Computed values

HSE06 run on sodium zinc tin arsenide Na2Zn3SnAs4 (space group Cm, monoclinic) finished: theoretical direct gap Eg^dir = 0.27 eV, theoretical band gap in the presence of spin-orbit coupling = 0.21 eV, theoretical min. direct gap (incl. SOC) = 0.21 eV
r²SCAN run on Fr2ZnF6 (space group Fm-3m) finished: theoretical direct gap Eg^dir = 1.06 eV, theoretical band gap in the presence of spin-orbit coupling = 0.81 eV
HSE06 run on thallium vanadium bromide TlVBr4 (space group C2/m, monoclinic) finished: theoretical direct gap Eg^dir = 2.00 eV, theoretical band gap in the presence of spin-orbit coupling = 1.93 eV
HSE06 run on TiOSCl6 (space group P-1, triclinic) finished: theoretical direct gap Eg^dir = 3.70 eV, theoretical band gap in the presence of spin-orbit coupling = 3.63 eV
HSE06 run on W3MoTe4Se4 (space group P3m1, trigonal) finished: theoretical direct gap Eg^dir = 0.58 eV, theoretical band gap in the presence of spin-orbit coupling = 0.32 eV, theoretical min. direct gap (incl. SOC) = 0.32 eV
HSE06 run on strontium magnesium cobalt oxide Sr3MgCoO6 (space group C2/c, monoclinic) finished: theoretical direct gap Eg^dir = 3.20 eV
HSE06 run on Ag3Mn(PO4)2 (space group P-1, triclinic) finished: theoretical direct gap Eg^dir = 2.69 eV
GW (G₀W₀@r2SCAN) run on ZnAl2S4 (zinc aluminum sulfide) (space group Fd-3m, cubic) finished: theoretical direct gap Eg^dir = 4.01 eV, VBM quasiparticle weight Z = 0.79, Z(CBM) = 0.82, theoretical band gap in the presence of spin-orbit coupling = 3.97 eV, theoretical min. direct gap (incl. SOC) = 3.97 eV; vs measured: band gap = 3.5 eV (single crystal, 300 K, optical absorption edge)